First-principles data

Q: What does optB88-vdW give for lithium gadolinium tetrafluoride (I41/a)?
A: The lattice constant a is 5.228 Å and the lattice constant c is 11.012 Å.

Q: What does vdW-DF3-opt2 give for Tb4GaSbS9 (Aea2)?
A: The lattice constant a is 13.477 Å, the lattice constant b is 13.766 Å and the lattice constant c is 13.989 Å.
Experimentally, it has a = 13.53, b = 13.85, c = 14.05 Å (293 K, diffraction, on the paper's own axes).

Q: What does optB86b-vdW give for Sr2PbO4-type dicadmium stannate?
A: The lattice constant a is 5.612 Å, the lattice constant b is 9.968 Å and the lattice constant c is 3.215 Å.
In experiments on it, a = 5.546, b = 9.888, c = 3.193 Å (diffraction, on the paper's own axes).

Q: What does PBE+D3 give for D019 lanthanum trialuminide?
A: The lattice constant a is 6.592 Å and the lattice constant c is 4.570 Å.
In experiments on LaAl3 (P63/mmc), a = 6.667, c = 4.616 Å (hexagonal, precipitate in Ti alloy).

Q: What does DFT-PBEsol give for RbPb2Br5 (I4/mcm)?
A: The lattice constant a is 8.338 Å and the lattice constant c is 14.611 Å.
Experimentally, it has a = 8.43, c = 14.5 Å (K3_4).

Task: estimate the BLYP result for calcite-type cadmium(II) carbonate.
Answer: lattice constant a 5.041 Å and lattice constant c 16.883 Å
Experimentally, it has a = 4.92, c = 16.298 Å (calcite type (otavite), 299 K, X-ray diffraction).

Task: estimate the rVV10 result for tricesium arsenide (P63cm).
Answer: lattice constant a 10.819 Å and lattice constant c 11.232 Å
Experiment gives Cs3As (P63cm) a = 10.783, c = 11.147 Å (293 K, diffraction).

Q: What does BEEF-vdW give for NaInTe2 (I4/mcm)?
A: The lattice constant a is 8.460 Å and the lattice constant c is 7.331 Å.
In experiments on NaInTe2 (I4/mcm), a = 8.33, c = 7.27 Å.

Task: estimate the BEEF-vdW result for NbS2Cl2 (C2/m).
Answer: lattice constant a 6.413 Å, lattice constant b 11.219 Å, lattice constant c 7.144 Å and cell angle β 111.76 degrees
In the lab, it shows a = 6.278, b = 11.091, c = 6.693 Å (crystal structure determination, on the paper's own axes).

Q: What does DFT-HSE06 give for CaTi2O4-type magnesium chromite?
A: The lattice constant a is 2.844 Å, the lattice constant b is 9.474 Å and the lattice constant c is 9.654 Å.
When it is measured, a = 2.851, b = 9.489, c = 9.679 Å (powder, X-ray diffraction, on the paper's own axes).

Task: estimate the DFT-r2SCAN result for CrCl2 (Pnnm).
Answer: lattice constant a 6.048 Å, lattice constant b 6.706 Å and lattice constant c 3.448 Å
Experiment gives it a = 6.624, b = 5.974, c = 3.488 Å (X-ray powder diffraction, on the paper's own axes).

Task: estimate the BEEF-vdW result for orthorhombic La-4310 (Cmce).
Answer: lattice constant a 5.455 Å, lattice constant b 28.100 Å and lattice constant c 5.573 Å
When it is measured, a = 5.413, b = 27.96, c = 5.462 Å (diffraction, on the paper's own axes).

Q: What does BEEF-vdW give for RuGa2 (Fddd)?
A: The lattice constant a is 4.811 Å, the lattice constant b is 8.307 Å and the lattice constant c is 8.800 Å.
As measured, it has a = 8.19, c = 8.712 Å (orthorhombic TiSi2 type, ceramic, powder XRD, on the paper's own axes).

Q: What does optB88-vdW give for Li2EuGeS4 (I-42m)?
A: The lattice constant a is 6.532 Å and the lattice constant c is 7.673 Å.
Experimentally, Li2EuGeS4 (I-42m) has a = 6.545, c = 7.696 Å (tetragonal, 173 K).

Q: What does DFT-r2SCAN give for Ru2Si3 (Pbcn)?
A: The lattice constant a is 11.084 Å, the lattice constant b is 8.946 Å and the lattice constant c is 5.536 Å.
In the lab, it shows a = 10.991, b = 8.905, c = 5.495 Å (diffraction, on the paper's own axes).

Task: estimate the optB88-vdW result for NaSi3BO8 (P-1).
Answer: lattice constant a 6.848 Å, lattice constant b 7.210 Å, lattice constant c 7.474 Å, cell angle α 115.65 degrees, cell angle β 100.66 degrees and cell angle γ 106.85 degrees
Measurements on it find a = 7.839, b = 12.373, c = 6.807 Å (triclinic feldspar, B ordered in T1o, single crystal, 300 K, C-1 setting, single-crystal X-ray diffraction, on the paper's own axes).

Q: What does HSE06+D3 give for Fe2CoGa (F-43m)?
A: The lattice constant a is 5.744 Å.

Task: estimate the revTPSS result for Cu3Au-type ScPt3.
Answer: lattice constant a 3.955 Å
In the lab, it shows a = 3.958 Å (diffraction).

Q: What does B3LYP give for NaBa4Sb3O12 (Im-3m)?
A: The lattice constant a is 8.386 Å.
Measurements on NaBa4Sb3O12 (Im-3m) find a = 8.278 Å (298 K, diffraction).

Q: What does DFT-r2SCAN give for dinickel orthosilicate spinel?
A: The lattice constant a is 8.042 Å.
Experiment gives Ni2SiO4 (Fd-3m) a = 8.044 Å (296 K, diffraction).

Q: What does DFT (LDA) give for hexagonal Laves phase YOs2?
A: The lattice constant a is 5.221 Å and the lattice constant c is 8.748 Å.
As measured, it has a = 5.307, c = 8.79 Å (hexagonal Laves C14, MgZn2-type, 300 K, powder XRD).

Task: estimate the vdW-DF-cx result for CsYZnSe3 (Cmcm).
Answer: lattice constant a 4.111 Å, lattice constant b 15.732 Å and lattice constant c 10.839 Å
As measured, it has a = 4.141, b = 15.815, c = 10.928 Å (153 K, diffraction, on the paper's own axes).

Task: estimate the BEEF-vdW result for orpiment (diarsenic trisulfide).
Answer: lattice constant a 4.709 Å, lattice constant b 10.773 Å, lattice constant c 12.316 Å and cell angle β 112.17 degrees
In the lab, it shows a = 4.22, b = 9.57, c = 11.46 Å (monoclinic layered orpiment, powder XRD, on the paper's own axes).

Q: What does rev-vdW-DF2 give for Cs2PdSe8 (I41/acd)?
A: The lattice constant a is 15.003 Å and the lattice constant c is 12.847 Å.